1. La2Co3 (#64), +2% biaxial strain in the (001) plane: PET-OMat-S (machine-learned potential) average volume per atom 19.2 A^3/atom [measured: unstrained La2Co3 (Cmce): volume = 19.59 Å³/atom (diffraction)]
2. PbSi4C3Ge2 (#156): DFT (PBEsol) (remark: doubtful) mean density of states in a window of roughly ±0.2 eV centred on E_F 0.208 states/eV per atom
3. GeSiC2 (#160): DFT (PBEsol) minimum optical phonon frequency ω_min at the Γ point (imaginary modes negative) 203.3 cm-1, average ε_∞ 7.482, orientationally averaged refractive index in the long-wavelength limit 2.735, optical birefringence (extraordinary minus ordinary) 0.023
4. TaWCu6 (#187): optB88-vdW (remark: doubtful: it includes the strain energy of another functional's geometry) ΔH_f 0.31 eV per atom